First-principles data

tetragonal perovskite BaTiO₃, +1% biaxial strain in the (100) plane
functional: MACE-MPA-0 (machine-learned potential)
atomic volume: 13.6 A^3/atom
experimental value: unstrained BaTiO3 (P4mm): volume = 12.86 Å³/atom (diffraction)

Mo₃Co (P4/mmm, No. 123)
functional: DFT-PBE
calculated band gap: 0.00 eV

BAs, two-dimensional crystal
functional: DFT-PBE
calculated band gap: 0.77 eV

WMo₂S₆, two-dimensional crystal, +1.2% biaxial strain in its plane
functional: TPSS
calculated smallest valence-to-conduction band gap at the same k-point: 1.339 eV

Fe₅Co₃ (Im3̄m, No. 229)
functional: r2SCAN+rVV10
density of states within about 0.2 eV of the Fermi energy: 0.234 states/eV per atom
spin polarisation in the vicinity of the Fermi level: 11.75 %
maximum site-projected spin moment: 2.853 μ_B

NaMgNdHg (F4̄3m, No. 216), +2% uniaxial strain along [001], other dimensions held
functional: DFT-PBE
remark: not the ground state
density of states within about 0.2 eV of the Fermi energy: 4.780 states/eV per atom
average v_F: 0.650 10⁵ m/s
spin polarisation in the vicinity of the Fermi level: 79.19 %
maximum site-projected spin moment: 3.495 μ_B

Pt₃Cd₃Al₂ (Pmm2, No. 25)
functional: MACE-MPA-0 (machine-learned potential)
E_f: -0.37 eV atom⁻¹

InGaAl₂P₄ (R3m, No. 160), +0.75% uniaxial strain along [0001]
functional: GFN1-xTB (tight binding)
E(ε) − E(0): 0.457 meV atom⁻¹
uniaxial tensile stress (negative in compression): 0.860 GPa

GeSnS4 (I-4)
functional: DFT-PBEsol
atomic volume: 25.5 A^3/atom

BaCaFeNbO₆ (F4̄3m, No. 216), on the lattice of SrCaFeNbO6
functional: DFT-PBE
remark: doubtful
magnetic moment: 0.27 μ_B/atom

InGaAlSb3 (Imm2), -0.5% uniaxial strain along [001]
functional: DFT-PBEsol
atomic volume: 30.6 A^3/atom

L10 CoPt (P4/mmm, No. 123)
functional: DFT-PBE
density of states within about 0.2 eV of the Fermi energy: 1.069 states/eV per atom
average v_F: 4.012 10⁵ m/s
spin polarisation in the vicinity of the Fermi level: -61.89 %
maximum site-projected spin moment: 1.889 μ_B
experimental value: ordered moment = 1.7 μB (for Co, on a powder)